Task: estimate the vdW-DF-C09 result for GaScO₃ [R3c, No. 161].
Answer: volume 10.7 Å³/atom

Q: What does SevenNet-l3i5 (machine-learned potential) give for Mo₆TaTi [P4/mmm, No. 123]?
A: The formation energy is -0.14 eV/atom.

Q: What does PET-OMAD-S (machine-learned potential) give for HgLa₂ [P6₃/mmc, No. 194] (remark: doubtful: it relaxed to a cell whose proportions differ from the given one's by over 8%)?
A: The elastic constant C44 is 1.40 GPa and the Poisson's ratio (Hill average) is 0.449.

Task: estimate the SevenNet-0 (machine-learned potential) result for NiCo₂RuSi₈ [Cm, No. 8] (remark: doubtful: it relaxed to a cell whose proportions differ from the given one's by over 8%).
Answer: lowest optical phonon at the zone centre (negative if imaginary) 65.91 cm⁻¹

Task: estimate the PBE+D3(BJ) result for PbGeBr6 [P312].
Answer: density 4.536 g/cm³, mean distance to the nearest neighbour 2.584 Å, lattice constant a 7.084 Å, lattice constant c 6.397 Å and mean distance from the Br site to its 2 nearest neighbours 2.770 Å

Task: estimate the SevenNet-0 (machine-learned potential) result for Si₃CO₈ [C2, No. 5] (remark: without LO-TO splitting).
Answer: highest zone-center phonon frequency 1146 cm-1

Q: What does HSE give for a sheet of AlPN2?
A: The computed band gap is 2.75 eV.

Task: estimate the LDA result for Ag3Cu2NiSn2 [Pmm2].
Answer: density of states within about 0.2 eV of the Fermi level 0.346 states/eV per atom

Task: estimate the PET-OMat-S (machine-learned potential) result for Ni₅PdFeMn [Pmm2, No. 25].
Answer: formation energy -0.10 eV/atom

Q: What does LDA give for CuCo [R3̄m, No. 166]?
A: The density of states within about 0.2 eV of the Fermi level is 1.064 states/eV per atom, the mean Fermi velocity is 3.253 10⁵ m/s, the spin polarisation near the Fermi level is -65.46 % and the largest spin moment on one atom is 1.551 μB.

In experiments on CrN (Fm-3m), the volume is 8.92 Å³/atom (diffraction).
Q: What does GGA-PBEsol give for CrN [P6₃/mmc, No. 194]?
A: The volume is 7.8 Å³/atom.

Q: What does r²SCAN give for PtRbCsI₆ [F4̄3m, No. 216] ((111) biaxial strain, ε∥ = -2.4%, ε⊥ = 0)?
A: The mean distance to the nearest neighbour is 2.974 Å, the shortest distance from Pt to its first shell of neighbours is 2.691 Å and the longest distance from Pt to its first shell of neighbours is 2.691 Å.

Experiment gives In (I4/mmm) a band gap of 0 eV (a metal, no gap).
Q: What does PBE+D3 give for In [P6/mmm, No. 191]?
A: The computed band gap is 0.00 eV.

Experiment gives Te (P3121) a highest zone-centre phonon of 140 cm⁻¹ (trigonal, 300 K, Raman scattering).
Q: What does PBE+D3(BJ) give for trigonal Te [P3₁21, No. 152] (remark: without LO-TO splitting)?
A: The highest zone-center phonon frequency is 127 cm-1.

Task: estimate the r²SCAN result for MoHfTiSi₆ [P2, No. 3].
Answer: volume 14.4 Å³/atom

Task: estimate the HSE result for Ruddlesden–Popper TiLaLiO₄.
Answer: computed band gap 3.92 eV

Q: What does LDA give for Al₅GaP₆ [P3m1, No. 156] (lattice parameters set to GaAl₅As₆ values)?
A: The hole mass (harmonic mean over directions) is 0.281 m_e.

Task: estimate the MACE-MPA-0 (machine-learned potential) result for Fe2Ni3 [R-3m].
Answer: bulk modulus 180 GPa

Q: What does GGA-PBE give for InGaO3 [Cm] (-2.4% uniaxial strain along [010])?
A: The mean transverse strain is 0.606 %.

Q: What does PBE+D3(BJ) give for a two-dimensional (2D) nanosheet of Sn₃S₄Se₂ (uniaxially strained in-plane by -0.75%, normal to a shortest lattice vector)?
A: The electron affinity is 5.15 eV.

Q: What does PBE+D3(BJ) give for Zn₂SSe [P6₃mc, No. 186] ((0001)-plane biaxial strain: +2%)?
A: The computed band gap is 1.31 eV.

Q: What does GGA-PBE give for BiZrBaNaO₆ [F4̄3m, No. 216] ((001)-plane biaxial strain: -2.4%) (remark: doubtful)?
A: The hole mass (harmonic mean over directions) is 1.444 m_e.

Q: What does r²SCAN give for LaRuFe2O6 [R3] (remark: doubtful: it includes the strain energy of another functional's geometry)?
A: The formation energy is -1.93 eV/atom.

Q: What does r²SCAN give for hexagonal BaVSe3 [P63/mmc]?
A: The net magnetic moment is 0.20 μB/atom.